Calculated properties

[SevenNet-l3i5 (machine-learned potential)] hexagonal RbNi4In6 in P-6m2, No. 187: elastic constant C44 = 20.75 GPa, Poisson's ratio (Hill average) = 0.371, longitudinal speed of sound in a polycrystal = 3.327 km/s, transverse speed of sound in a polycrystal = 1.507 km/s, elastic Debye temperature = 185.8 K
[DFT-PBEsol] 4H-germanium: elastic constant C44 = 39.41 GPa, Poisson's ratio (Hill average) = 0.217, Vickers hardness (empirical estimate) = 6.845 GPa, longitudinal speed of sound in a polycrystal = 4.871 km/s, transverse speed of sound in a polycrystal = 2.928 km/s, elastic Debye temperature = 340.0 K [experiment: Ge (Fd-3m): Poisson's ratio 0.207 (isotropic average of measured elastic constants), longitudinal speed of sound 5.41 km/s, transverse speed of sound 3.26 km/s; Ge (diamond, Fd-3m): Knoop hardness 800 kgf/mm² (298 K), Debye temperature 370 K]
[SevenNet-0 (machine-learned potential)] tetragonal Sr2HfRuO6 in P4/mmm, No. 123: elastic constant C44 = 59.16 GPa, Poisson's ratio (Hill average) = 0.305, longitudinal speed of sound in a polycrystal = 6.074 km/s, transverse speed of sound in a polycrystal = 3.219 km/s, elastic Debye temperature = 450.6 K
[PET-OMat-S (machine-learned potential)] hexagonal ordered Hf0.5Zr0.5 in P-6m2, No. 187: elastic constant C44 = 41.74 GPa, Poisson's ratio (Hill average) = 0.288, longitudinal speed of sound in a polycrystal = 4.065 km/s, transverse speed of sound in a polycrystal = 2.217 km/s, elastic Debye temperature = 259.2 K
[SevenNet-l3i5 (machine-learned potential)] hexagonal cadmium(II) telluride: elastic constant C44 = 10.11 GPa, Poisson's ratio (Hill average) = 0.361, longitudinal speed of sound in a polycrystal = 3.074 km/s, transverse speed of sound in a polycrystal = 1.434 km/s, elastic Debye temperature = 145.1 K [experiment: CdTe (phase not stated): Debye temperature 158 K (bulk value); CdTe (zincblende, F-43m): Poisson's ratio 0.41, longitudinal speed of sound 3.4 km/s (300 K), transverse speed of sound 1.7 km/s (300 K)]
[PET-MAD-S 1.6+D3(BJ) (machine-learned potential)] rhombohedral BiSbSe3 in R3m, No. 160: elastic constant C44 = 21.84 GPa
[PET-OMat-S (machine-learned potential)] hexagonal TaNbMo2Co12 in P-6m2, No. 187: elastic constant C44 = 102.9 GPa, Poisson's ratio (Hill average) = 0.284, longitudinal speed of sound in a polycrystal = 6.055 km/s, transverse speed of sound in a polycrystal = 3.328 km/s, elastic Debye temperature = 485.9 K
[SevenNet-0 (machine-learned potential)] trigonal PbSnMoO6 in P312, No. 149: elastic constant C44 = 26.09 GPa, Poisson's ratio (Hill average) = 0.337, longitudinal speed of sound in a polycrystal = 4.264 km/s, transverse speed of sound in a polycrystal = 2.113 km/s, elastic Debye temperature = 285.4 K